Simulation summary

C15 Laves phase Ir₂Ce was studied in revPBE, where its magnetization M equals 0.00 μB per atom. In experiments on BiSI (Pnma), the smallest direct gap is 1.63 eV (room-temperature photoluminescence peak). Within DD-r2SCANH with spin-orbit coupling, demicheleite-(I) (BiSI) (Pnma) (on the r2SCAN+rVV10 structure) is found to have a calculated min. direct gap of 1.86 eV. Within SCAN, tetragonal silver indium sulfide is found to have a ΔHf of -0.55 eV atom⁻¹. Experiment gives LaNiC2 (Amm2) a Debye temperature of 450 K (orthorhombic Amm2, ceramic, calorimetric, specific heat). Within GGA-PBE, LaNiC2 (Amm2) is found to have a longitudinal sound velocity of 5.99 km/s, a shear sound velocity of 3.42 km/s and a Debye temperature of 466 K. As measured, Ag2WO4 (phase not stated) has a formation enthalpy of -221.2 kcal/mol (298 K). γ-Ag2WO4 (Fd-3m) was studied in r2SCANh, where its ΔHf equals -1.39 eV atom⁻¹. As measured, Ca2MgSi2O7 (P-421m) has a volume of 12.82 Å³/atom (348 K, diffraction). Ca2MgSi2O7 (P-421m) was studied in r2SCANh, where its V/N equals 12.6 Å^3/atom. As measured, TbVO4 (I41/amd) has a C66 of 13.1 GPa. zircon-type terbium vanadate was studied in GGA-PBEsol, where its C33 equals 324 GPa, its C44 equals 45.5 GPa and its C66 equals 16.0 GPa. Measurements on YVO4 (I41/amd) find a = 7.107, c = 6.303 Å (295 K, powder XRD). yttrium orthovanadate (I4₁/amd) was studied in r²SCAN, where its a equals 7.129 Å and its lattice parameter c equals 6.284 Å. KPb2Cl5 (P21/c) was studied in HSEsol (remark: it relaxed far from the starting structure), where its a equals 8.771 Å, its b lattice parameter equals 7.875 Å, its lattice parameter c equals 12.449 Å and its beta equals 89.98 °. When Ni3Nb (Pmmn) is measured, the volume is 12.32 Å³/atom (diffraction). Within revPBE, D0a Ni₃Nb is found to have a V/N of 12.6 Å^3/atom. As measured, FePS3 (C2/m) has a highest zone-centre phonon of 579 cm⁻¹ (single crystal, 295 K, Raman). Within GGA-PBE, iron phosphorus trisulfide (C2/m) (remark: without LO-TO splitting) is found to have a maximum zone-center phonon frequency (no LO-TO splitting) of 551 1/cm. Within revPBE, GdCd₄O₁₀B₃ (Cm) is found to have a calculated E_gap of 1.95 eV. chalcopyrite zinc tin phosphide (I4̄2d) was studied in LAK, where its V/N equals 23.6 Å^3/atom. Within HSEsol, chalcopyrite CuGaTe2 (I-42d) is found to have a V/N of 26.7 Å^3/atom. Experiment gives TiTe2 (P-3m1) a = 3.764 Å (CdI2 type, X-ray diffraction). Within optB88-vdW, 1T-TiTe2 (P-3m1) is found to have an a of 3.796 Å and a lattice parameter c of 6.611 Å. Experiment gives Rh3Zr (Pm-3m) a volume of 14.68 Å³/atom (diffraction). L12 Rh₃Zr was studied in PBE+D3, where its V/N equals 15.0 Å^3/atom. In the lab, Li2B4O7 (I41cd) shows a C11 of 135 GPa (tetragonal (4mm), single crystal), a C12 of 1.1 GPa and a C13 of 33.5 GPa (tetragonal (4mm), single crystal). Within HSE06+D3, Li2B4O7 (I41cd) is found to have an isotropic modulus of rigidity of 47.7 GPa, an aggregate Young's modulus of 105 GPa, a Poisson's ratio (polycrystalline average) of 0.0980, a C11 of 140 GPa, a C12 of -4.6 GPa and a C13 of 26.0 GPa. Within OFR2, CuV2S4 (Fd-3m) is found to have a V/N of 16.6 Å^3/atom. Within GGA-PBE, kyawthuite (bismuth antimonate) (C2/c) (remark: the highest of several in any direction) is found to have a LO(Γ) frequency of 687 1/cm. alpha-chromium(III) oxide was studied in r2SCAN+D4 (remark: the highest of several in any direction; with HSE06's ε∞), where its LO(Γ) frequency equals 755 1/cm. Experiment gives La5Ge3 (P63/mcm) a = 8.941, c = 6.878 Å. Within B3LYP, La₅Ge₃ (P6₃/mcm) is found to have an a of 9.116 Å and a lattice parameter c of 7.114 Å. In experiments on MgCr2O4 (Fd-3m), the formation enthalpy is -1771.1 kJ/mol (298 K). Within HSEsol, CaTi2O4-type magnesium chromite is found to have a ΔHf of -2.53 eV atom⁻¹. When K2CuNbS4 (Fddd) is measured, a = 5.585, b = 13.132, c = 23.126 Å (diffraction, on the paper's own axes). K2CuNbS4 (Fddd) was studied in PBE+D3, where its a equals 5.518 Å, its b lattice parameter equals 12.865 Å and its lattice parameter c equals 22.685 Å. Within HSEsol, InHfPd₂ (Fm3̄m) is found to have a V/N of 17.1 Å^3/atom. In the lab, K3AlF6 (tetragonal, I41/a) shows a formation enthalpy of -3326.3 kJ/mol (298 K). β-potassium hexafluoroaluminate was studied in MS2, where its ΔHf equals -3.17 eV atom⁻¹. Fe₄CaSb₁₂ (Im3̄) was studied in vdW-DF-cx, where its V/N equals 22.1 Å^3/atom. As measured, KNbO3 (orthorhombic perovskite, Amm2) has a formation enthalpy of -1336 kJ/mol, or -2.769 eV/atom (powder, 298 K, oxide melt solution calorimetry with thermochemical cycle). KNbO3 (Pm-3m) was studied in BEEF-vdW, where its ΔHf equals -2.52 eV atom⁻¹. Experimentally, Ag (Fm-3m) has a longitudinal speed of sound of 3650 m/s (298 K), a transverse speed of sound of 1.59 km/s (polycrystal, 293 K) and a Debye temperature of 215 K (fcc). Within SCAN, Ag (Fm-3m) is found to have a longitudinal sound velocity of 3.79 km/s, a shear sound velocity of 1.72 km/s and a Debye temperature of 221 K. Within GGA-PBE, Al₄W (Cm) is found to have a ΔHf of -0.15 eV atom⁻¹. Sn₃Sc₅ (P6₃/mcm) was studied in LAK, where its ΔHf equals -0.61 eV atom⁻¹. When TiN (Fm-3m) is measured, the volume is 9.49 Å³/atom (diffraction). Within PET-OMat (a learned potential that was trained on PBE), at its own relaxed structure and not DFT's, rock-salt TiN (Fm-3m) is found to have a V/N of 9.6 Å^3/atom. BaMnO3 (P63mc) (on the r2SCAN+U structure) was studied in PBE0, where its calculated E_gap equals 4.65 eV.